Simulation summary

Calculations on tetragonal rutile tin dioxide (biaxially strained by +3% in the (001) plane, cell otherwise fixed) with PBEsol yield a calculated minimum direct band gap of 0.443 eV. Experiment gives SnO2 (P42/mnm) a band gap of 3.7 eV (n-type). Calculations on Hf3TiN4 (space group P4/mmm) with LDA yield a volume per atom of 10.7 Å³ per atom. Calculations on YAu2 (space group I4/mmm) (on the lattice of ScAu2) with PBEsol yield a ⟨d<sub>NN</sub>⟩ of 2.868 angstrom and an average of the 10 shortest interatomic distances from the Y site of 2.879 angstrom. With PET-OMAD-S+D3(BJ) (machine-learned potential), we obtain for ordered Sc<sub>0.5</sub>Al<sub>0.5</sub>N (space group R-3m) (+0.8% biaxial strain parallel to (0001)) a ΔE vs. the undeformed cell of 2.062 meV per atom and an average in-plane stress (tensile positive) of 4.287 GPa. Calculations on hcp Re (space group P63/mmc) (-2.4% biaxial strain in the (0001) plane) with EAM (force field) yield a ΔE vs. the undeformed cell of 41.39 meV per atom and an average in-plane stress (tensile positive) of -19.40 GPa. Calculations on half-Heusler SnCoTa (space group F-43m) with PBEsol yield a low-frequency dielectric constant of 31.0. Calculations on rock-salt titanium nitride (space group Fm-3m) (-1% strain applied along the [111] axis) with PBEsol yield a ρ(300 K) of 13.9 micro-ohm cm. As measured, unstrained TiN (face-centred cubic, Fm-3m) has a resistivity of 21.7 μΩ cm. Calculations on wurtzite cadmium sulphide (space group P6<sub>3</sub>mc) with r2SCAN yield an electron band mass of 0.15 m0. Experiment gives it an electron mass of 0.21 m_e (average weighted mass). Calculations on L12 Zn<sub>3</sub>Ti (space group Pm-3m) with PBEsol yield a bulk modulus B<sub>0</sub> of 115 GPa. With PET-OMat-S (machine-learned potential), we obtain for Li2O (space group Fm-3m) (+0.75% shear strain between [001] and [110]) (remark: without LO-TO splitting) a maximum zone-center phonon frequency (no LO-TO splitting) of 527 1/cm. When unstrained Li2O (antifluorite, Fm-3m) is measured, the highest zone-centre phonon is 520 cm⁻¹ (powder, Raman spectroscopy). With HSE06@PBE, we obtain for KI (space group Fm-3m) a calculated band-gap energy of 4.91 eV. Measurements on it find a band gap of 6.3 eV (direct). With PET-OMat-S (machine-learned potential), we obtain for HfTi3Al2C2 (space group P3m1) a C<sub>44</sub> of 96.71 GPa, a Poisson's ratio (Voigt–Reuss–Hill average) of 0.194, a longitudinal sound velocity v<sub>l</sub> (polycrystalline) of 6.916 km/s, an isotropic aggregate V<sub>S</sub> of 4.260 km/s and a Θ<sub>D</sub> (elastic) of 571.1 K. With PET-OMAD-S (machine-learned potential), we obtain for the yttrium magnesium boride YMg<sub>2</sub>B<sub>6</sub> (space group R-3m) a G<sub>VRH</sub> of 125.9 GPa, an isotropic Young's modulus in the Voigt–Reuss–Hill (VRH) scheme of 297.1 GPa, a highest Γ-point phonon frequency of the simulation cell of 739.4 1/cm, an excess enthalpy over a mechanical mixture of P6/mmm YB<sub>2</sub> and P6/mmm MgB<sub>2</sub> of 37.02 meV per atom, a Poisson's ratio (Voigt–Reuss–Hill average) of 0.180 and a longitudinal sound velocity v<sub>l</sub> (polycrystalline) of 9.481 km/s. With SevenNet-0 (machine-learned potential), we obtain for ordered Mg<sub>0.5</sub>Zn<sub>0.5</sub>O (space group I-42d) a volume per atom of 12.4 Å³ per atom. With PET-OMAD-S (machine-learned potential), we obtain for niccolite (nickel arsenide) (8 GPa) a volume per atom of 13.3 Å³ per atom. Experimentally, NiAs (P63/mmc) at ambient pressure has a volume of 14.07 Å³/atom (diffraction). Calculations on zinc-blende indium phosphide (-1.5% strain applied along the [111] axis) with LDA yield a volume per atom of 24.9 Å³ per atom. When unstrained InP (F-43m) is measured, the volume is 25.27 Å³/atom (diffraction). With PET-MAD-S 1.6 (machine-learned potential), we obtain for 2H-silicon carbide (-1.2% strain applied along the [0001] axis) a Tr(κ<sub>L</sub>)/3 at 300 K of 501.8 W m-1 K-1, a phonon thermal conductivity κ<sub>ph</sub> in the plane normal to c at 300 K of 529.2 W m-1 K-1, a lattice contribution to the c-axis thermal conductivity at 300 K of 446.9 W m-1 K-1 and a lattice thermal conductivity (κ<sub>xx</sub> + κ<sub>yy</sub> + κ<sub>zz</sub>)/3 at 300 K with one isotope per element of 552.6 W m-1 K-1. As measured, SiC (6H, P63mc) has a thermal conductivity of 4.9 W/(cm K) (single crystal, in the basal plane, 300 K, n-type, N impurity 1e17 per cm3, longitudinal heat flow). As measured, unstrained SiC (4H, P63mc) has a thermal conductivity of 4.9 W/(cm K) (298 K, high purity) and a thermal conductivity of 345 W/(m K) (single crystal, along c, 300 K, semi-insulating). Calculations on the thallium yttrium telluride TlYTe<sub>2</sub> (space group R-3m) with r2SCAN yield a hole eff. mass (directional harmonic avg.) of 0.185 m0. Calculations on ordered Sc<sub>0.25</sub>In<sub>0.75</sub>N (space group Pm-3m) with PBEsol yield a volume per atom of 12.3 Å³ per atom. With LDA, we obtain for the potassium cadmium arsenide K<sub>4</sub>CdAs<sub>2</sub> (space group R-3m) a volume per atom of 35.3 Å³ per atom. When it is measured, the volume is 38.42 Å³/atom (diffraction). With PBEsol, we obtain for L12 TiPd3 (space group Pm-3m) (+1.6% uniaxial strain along [001]) a ρ(300 K) of 12.2 micro-ohm cm. Calculations on hexagonal nickel selenide (space group P6<sub>3</sub>/mmc) with PBEsol yield a Θ<sub>D</sub> (elastic) of 274.5 K. Calculations on zinc-blende cadmium telluride (space group F-43m) (+2.4% biaxial strain parallel to (001)) with PBE yield an electron band mass of 0.05 m0. When unstrained CdTe (cubic, F-43m) is measured, the electron mass is 0.096 m_e. With r2SCAN, we obtain for the Ti-Nb-Cu compound TiNbCu<sub>2</sub> (space group Pmmm) a bulk modulus B<sub>0</sub> of 154 GPa. Calculations on hexagonal close-packed sodium with r2SCAN yield a calculated band-gap energy of 0.00 eV. In the lab, Na (bcc, Im-3m) shows a band gap of 0 eV (a metal, no gap). With revTPSS, we obtain for rock-salt magnesium sulfide an electron band mass of 0.35 m0. With LDA, we obtain for ZnCdSSe (space group P3m1) a volume per atom of 22.9 Å³ per atom. With PBE, we obtain for ordered Ta<sub>0.5</sub>Nb<sub>0.5</sub> (space group Pm-3m) a bulk modulus B<sub>0</sub> of 184 GPa. With PBEsol, we obtain for L12 Pt<sub>3</sub>Lu (remark: without LO-TO splitting) a maximum zone-center phonon frequency (no LO-TO splitting) of 171 1/cm. With PBEsol, we obtain for the titanium tungsten nitride TiWN (space group I4<sub>1</sub>md) (remark: without LO-TO splitting) a maximum zone-center phonon frequency (no LO-TO splitting) of 650 1/cm. Calculations on NiSi3P4 (space group I-42m) (-1% biaxial strain in the (001) plane) with r2SCAN yield an out-of-plane strain normal to (001) of 0.868 %. With PET-OMat-S (machine-learned potential), we obtain for the potassium beryllium arsenide K<sub>4</sub>BeAs<sub>2</sub> (space group R-3m) a heat of formation of -0.42 eV per atom.